{"formula": "C16H11BrO", "sg": "P21/c", "xc": "HSE06+D3", "V/N [Å³ per atom]": 11, "measured": "volume 10.64 Å³/atom (153 K, diffraction)"}
{"formula": "Rb2CuTlF6", "sg": "Fm-3m", "xc": "MACE-MPA-0 (machine-learned potential)", "V/N [Å³ per atom]": 18}